Computed values

Within PBEsol, Ta2V3Ni (R-3m) is found to have a formation energy of -0.16 eV/atom.
Within LAK, Pb2MgS3 (Immm) (remark: doubtful: it includes the strain energy of another functional's geometry) is found to have a formation energy of -0.99 eV/atom.
Within HSE06, GaIn4ScN6 (C2/m) is found to have a calculated smallest direct gap of 1.576 eV.
NiPdCaP2 (F222) was studied in BEEF-vdW, where its volume equals 15.9 Å³/atom.
Experimentally, PbO2 (P42/mnm) has a highest zone-centre phonon of 653 cm⁻¹ (Raman). Within PBEsol, pyrite-type PbO2 (remark: without LO-TO splitting) is found to have a highest zone-center phonon frequency of 536 cm-1.
Ru2Si3 (I4/mmm) was studied in HSE06, where its net magnetic moment equals 0.33 μB/atom.
Cu2NiPt (P4/mmm) was studied in EAM (force field), where its volume equals 11.7 Å³/atom.
Ga2Al2N3As (Cmm2) was studied in r²SCAN+D4, where its formation energy equals -0.68 eV/atom.
V2W2Ge3Si5 (P4mm) was studied in r2SCAN, where its formation energy equals -0.19 eV/atom.
Within HSE06, SnTi4PN2 (P-6m2) is found to have a density of states within about 0.2 eV of the Fermi level of 0.423 states/eV per atom.
Within optB86b-vdW, NbTaMg4N6 (Cm) (under biaxial strain of +2.4% in the (100) plane) is found to have a calculated smallest direct gap of 2.914 eV.
Within HSE06, ZnMg5O6 (P-3m1) (under biaxial strain of +0.75% in the (0001) plane) is found to have a calculated smallest direct gap of 5.299 eV.